## Au1 Cu1 Sn8 (space group C222, no. 21)
PET-MAD-S 1.6 (machine-learned potential) results
isotropic shear modulus μ (Hill approximation): 14.42 GPa
aggregate Young's modulus Y (VRH): 39.72 GPa

## B3N2P (space group P3m1), (11-20) surface, 6.9 Å film
PBE results
electron affinity χ: 4.44 eV

## rutile GeO2 (space group P42/mnm), neutral O vacancy, 24-atom cell
PBE results
mean outward displacement of first-shell atoms from the defect site: -0.035 Å
maximum host-atom displacement: 0.104 Å

## Cd1 O6 Zn5 (space group P3m1, no. 156), neutral V_{O} (site 1 of 6), 36-atom cell, from the pure elements
SevenNet-0+D3(BJ) (machine-learned potential) results
formation energy E_f: 3.95 eV

## wurtzite ZnTe, Bi_{Te}, 1 in 18
PBE+D3 results
remark: doubtful: it includes the strain energy of another functional's geometry
substitutional energy: 2.11 eV

## δ-TiN, Bi_{Ti}, 1 in 16
PBE results
substitutional energy: 8.85 eV

## Mg1 Pb1 (space group Pmma, no. 51), (100) surface plane, 16.0 Å film
PBE results
remark: doubtful: the k-mesh, or the interpolation on it, may be too coarse
D(E) averaged from about 0.2 eV below to about 0.2 eV above E_F: 0.425 states/eV per atom

## Al2 N1 P1 (space group R-3m, no. 166), (11-20) surface plane, 7.8 Å film
LDA results
workfunction: 4.84 eV

## Ge1 O8 Sn3 (space group P2, no. 3), In_{Sn} (site 2 of 3), 1 in 6
PET-OMat-S (machine-learned potential) results
substitutional energy: 2.04 eV

## Ge3 La1 Rh1 (space group I4mm, no. 107), (100) surface plane, 8.8 Å film
r²SCAN+rVV10 results
theoretical VBM–CBM gap: 0.00 eV
experiment: bulk Ge3 La1 Rh1 (I4mm): band gap 0 eV (a metal, no gap)

## Co1 Si1 V1 (space group F-43m, no. 216), (110) surface plane, 15.3 Å film
PBE results
workfunction: 4.41 eV

## monoclinic HfO₂ (space group P2₁/c, no. 14), (001) surface plane, 10.6 Å film
HSE06@PBE results
ionization potential: 8.43 eV

## Bi4 Ga1 In1 Sb2 Te12 (space group Pm, no. 6)
LDA results
ΔH_f: -0.18 eV per atom

## Co1 P1 Re1 (space group Pnma, no. 62), (010) surface plane, 7.6 Å film
vdW-DF-C09 results
workfunction: 5.06 eV

## KSrCl3 (space group P4/mbm)
r²SCAN results
V/N: 33.1 Å³ per atom

## Al2 Ti1 (space group Cmmm, no. 65), (100) surface plane, 5.9 Å film
EAM (force field) results
surface energy γ: 1.04 J/m²

## In3 Sn1 (space group Fm-3m, no. 225)
PBEsol results
V/N: 26.0 Å³ per atom

## Al4 S1 Se1 Te2 (space group P3m1, no. 156), neutral Se_{S}, 32-atom cell
HSE06@PBE results
theoretical largest spacing between adjacent energy levels near the Fermi level: 1.443 eV
theoretical electronic gap between occupied and empty levels: 1.443 eV

## WC-type WN, (11-20) surface plane, 7.1 Å film
PBEsol results
workfunction: 4.61 eV
experiment: WN (phase not stated): work function 5 eV (capacitor top electrode material)

## Ge1 Mg2 O6 Sn1 (space group R3, no. 146)
PBEsol results
remark: doubtful: it includes the strain energy of another functional's geometry
ΔH_f: -2.22 eV per atom

## Cu1 Na3 O2 (space group R-3c, no. 167), Zn_{Cu}, 1 in 4
PBE results
substitutional energy: 0.77 eV

## C5 Mo1 Si4 (space group R3m, no. 160), neutral C_{Si} (site 4 of 4), 40-atom cell
GFN1-xTB (tight binding) results
D(E) averaged from about 0.4 eV below to about 0.4 eV above E_F: 0.202 states/eV per atom

## C2 Si1 Ta1 (space group R3m, no. 160), (11-20) surface plane, 6.4 Å film
PBEsol results
surface energy γ: 2.06 J/m²

## Mo1 S4 W1 (space group P-6m2, no. 187), neutral V_{Mo}, 24-atom cell, from the pure elements
PBE+D3(BJ) results
formation energy E_f: 6.92 eV